{"formula": "marcasite-type FeSe2", "sg": "Pnnm", "case": "at 2 GPa", "xc": "GGA-PBEsol", "distance from Fe to its farthest first-shell neighbor [Å]": 2.334, "ΔV/V_0 [%]": -1.379}
{"formula": "TiNbB", "sg": "P3m1", "xc": "r²SCAN", "room-temperature resistivity [μΩ-cm]": 36.8}
{"formula": "ε-ZrH2", "sg": "I4/mmm", "xc": "r²SCAN", "volume per atom [Å^3/atom]": 9.2, "measured": "volume 9.13 Å³/atom (diffraction)"}
{"formula": "lithium barium fluoride", "sg": "Pm-3m", "xc": "GW (G0W0 from PBE)", "calculated E_g (direct) [eV]": 9.881, "measured": "band gap 9.8 eV"}
{"formula": "CuAu-ordered GaAlN2", "sg": "P-4m2", "xc": "GGA-PBEsol", "remark": "without LO-TO splitting", "top zone-centre optical mode [1/cm]": 687}
{"formula": "B1 hafnium nitride", "case": "under 1.5 GPa pressure", "xc": "r²SCAN", "mean density of states in a window of roughly ±0.2 eV centred on E_F [states/eV per atom]": 0.298, "mean Fermi velocity ⟨v_F⟩ [10⁵ m/s]": 11.11, "free-carrier plasma energy averaged over all directions [eV]": 9.382, "ρ × λ (directional average) [10⁻¹⁶ Ω m²]": 6.558, "measured": "HfN (Fm-3m): plasma energy 7.3 eV (film, 295 K, Drude-Lorentz fit to published optical spectra)"}
{"formula": "L12 scandium trialuminide", "sg": "Pm-3m", "xc": "GGA-PBE", "volume per atom [Å^3/atom]": 17.3}
{"formula": "PbHgO2", "sg": "R-3m", "case": "with the lattice vectors of BaHgO2", "xc": "r²SCAN", "lowest Γ-point phonon frequency excluding acoustic modes (imaginary reported as negative) [1/cm]": -52.72}
{"formula": "fluorite-type AuIn2", "case": "[001] axis strained uniaxially by -1%", "xc": "GGA-PBEsol", "mass per unit volume [g/cm³]": 10.13, "⟨d_NN⟩ [Å]": 2.832, "minimum first-shell distance around Au [Å]": 2.832, "distance from Au to its farthest first-shell neighbor [Å]": 2.832, "avg. transverse strain ε_T [%]": 0.424, "measured": "unstrained AuIn2 (Fm-3m): density 10.3 g/cm³"}
{"formula": "Cd4S3Se", "sg": "P-43m", "xc": "r²SCAN", "calculated E_g (direct) [eV]": 1.358}
{"formula": "YGaN2", "sg": "P-4m2", "case": "biaxially strained by -1% in the (001) plane", "xc": "LDA", "calculated band-gap energy [eV]": 0.41}
{"formula": "sulvanite copper niobium selenide", "xc": "r²SCAN", "average electron effective mass [m_0]": 1.07}
{"formula": "face-centered cubic aluminum", "case": "biaxially strained by +1.6% in the (111) plane", "xc": "r²SCAN", "phonon-limited basal-plane resistivity at room temperature [μΩ-cm]": 2.215, "ρ_c (phonon-limited, 300 K) [μΩ-cm]": 2.365, "total EPC strength λ": 0.396, "electron mean free path (EMFP) at room temperature [nm]": 25.47, "measured": "unstrained Al (Fm-3m): resistivity 2.65 μΩ cm (293 K), resistivity 2.6 μΩ cm (293 K), electron–phonon coupling constant 0.38 (by McMillan's formula)"}
{"formula": "AlH3", "sg": "R-3c", "xc": "revPBE", "calculated band-gap energy [eV]": 2.67, "measured": "optical gap 3.72 eV (powder, UV-vis diffuse reflectance absorption edge)"}
{"formula": "cubic lutetium dihydride", "case": "+2.25% biaxial strain parallel to (001), zero out-of-plane strain", "xc": "PET-MAD-S 1.6 (machine-learned potential)", "lowest Γ-point phonon frequency excluding acoustic modes (imaginary reported as negative) [1/cm]": 999.9}
{"formula": "hcp lithium", "case": "[0001] axis strained uniaxially by -1.5%", "xc": "MEAM (force field)", "strain energy [meV atom⁻¹]": 0.353, "uniaxial stress (tension positive) [GPa]": -0.351}
{"formula": "NbW3", "sg": "Pm-3m", "xc": "PET-MAD-S 1.6 (machine-learned potential)", "lowest Γ-point phonon frequency excluding acoustic modes (imaginary reported as negative) [1/cm]": 118.6}
{"formula": "LaAuGe", "sg": "P6_3mc", "case": "+1.5% biaxial strain parallel to (0001), zero out-of-plane strain", "xc": "GGA-PBE", "remark": "doubtful", "mean density of states in a window of roughly ±0.2 eV centred on E_F [states/eV per atom]": 0.117}
{"formula": "AlBAs2", "sg": "R3m", "case": "biaxially strained by -0.8% in the (0001) plane", "xc": "MACE-MPA-0 (machine-learned potential)", "volume per atom [Å^3/atom]": 18.7}
{"formula": "ZrCoAs", "sg": "F-43m", "xc": "r²SCAN", "calculated band-gap energy [eV]": 1.36}
{"formula": "tetragonal lanthanum dicarbide", "sg": "I4/mmm", "case": "[110] axis strained uniaxially by +1%", "xc": "GGA-PBEsol", "mean density of states in a window of roughly ±0.2 eV centred on E_F [states/eV per atom]": 0.336, "mean Fermi velocity ⟨v_F⟩ [10⁵ m/s]": 7.325, "free-carrier plasma energy averaged over all directions [eV]": 5.758, "ρ × λ (directional average) [10⁻¹⁶ Ω m²]": 12.30, "strain energy [meV atom⁻¹]": 0.813, "uniaxial stress (tension positive) [GPa]": 1.571}
{"formula": "MgZnO2", "sg": "R-3m", "case": "+1.6% uniaxial strain along [1-100]", "xc": "rigid-ion Morse (force field)", "remark": "without LO-TO splitting", "top zone-centre optical mode [1/cm]": 700}
{"formula": "indium(I) chloride", "sg": "Cmcm", "xc": "GGA-PBEsol", "hole effective mass m_h* harmonically averaged over directions [m_0]": 0.301, "modulus of rigidity (Hill average) [GPa]": 8.40, "E_Hill [GPa]": 22.34, "ν_VRH": 0.330, "v_L (polycrystal) [km s⁻¹]": 2.702}
{"formula": "scheelite-type BaMoO4", "sg": "I41/a", "case": "at 12 GPa", "xc": "GGA-PBEsol", "cell length a [Å]": 5.399, "mass per unit volume [g/cm³]": 5.801, "⟨d_NN⟩ [Å]": 1.898, "minimum first-shell distance around Mo [Å]": 1.765, "distance from Mo to its farthest first-shell neighbor [Å]": 1.765, "ΔV/V_0 [%]": -13.18, "measured": "BaMoO4 (I41/a) at ambient pressure: density 4.975 g/cm³ (298 K); BaMoO4 (scheelite, I41/a) at ambient pressure: a = 5.56, c = 12.76 Å"}